Calculated properties

- antimony sulfide (Sb2S3) (Pnma, No. 62), two-dimensional crystal, N = 2 layers: HSE06@PBE valence band maximum below the vacuum level 5.71 eV
- MnFeNi (I4mm, No. 107): DFT-PBE lattice constant a 2.501 Å, unit cell dimension c 10.77 Å
- RbKCu2O4 (Amm2, No. 38), (010) surface, 4.7 Å thick film: PW91 (remark: doubtful: it includes the strain energy of another functional's geometry) surface energy 0.26 J/m²
- orthorhombic CaCl2 (Pnnm), Te substituting for Cl, 1 in 16: HSE06@PBE calculated largest gap near EF 3.257 eV, calculated HOMO-LUMO gap 1.707 eV, total spin moment ms of the cell 1 μ_B, largest local magnetic moment (spin contribution) 0.362 μ_B [expt.: undoped CaCl2 (Pnnm): band gap = 10.5 eV (single crystal, XPS and quantum yield)]
- lead metaantimonate (PbSb2O6) (P-31m, No. 162): SevenNet-0 (machine-learned potential) bulk modulus B0 87 GPa
- CaAl2Si2 (P-3m1): DFT (r2SCAN) DOS near EF (about ±0.2 eV) 0.091 states/eV per atom
- VRuNb2O8 (Immm): MACE-MPA-0 (machine-learned potential) highest phonon frequency at q = 0 for the cell used in the calculation 673.0 cm⁻¹, E_mix (ref. RuNbO4 and VNbO4, both Cmmm) -2.659 meV per atom
- cerium sesquioxide (Ce2O3) (P-3m1, No. 164), (0001) surface, 5.9 Å thick film: DFT-PBEsol surface energy 0.81 J/m²
- barium tin oxide (BaSnO3) (I4/mcm, No. 140): rigid-ion Morse (force field) V/N 14.0 Å³/atom [expt.: BaSnO3 (Pm-3m): volume = 13.87 Å³/atom (diffraction)]
- InGa2P3 (P3m1), Zn substituting for Ga (site 1 of 2), 1 in 8: DFT (r2SCAN) calculated largest gap near EF 1.500 eV, calculated HOMO-LUMO gap 0.000 eV
- Hg2Zn3S5 (R3m, No. 160), (11-20) surface, 3.9 Å thick film: DFT-PBEsol surface energy 0.26 J/m²
- wurtzite GaN (P63mc): PW91 V/N 12.1 Å³/atom [expt.: volume = 11.52 Å³/atom (diffraction)]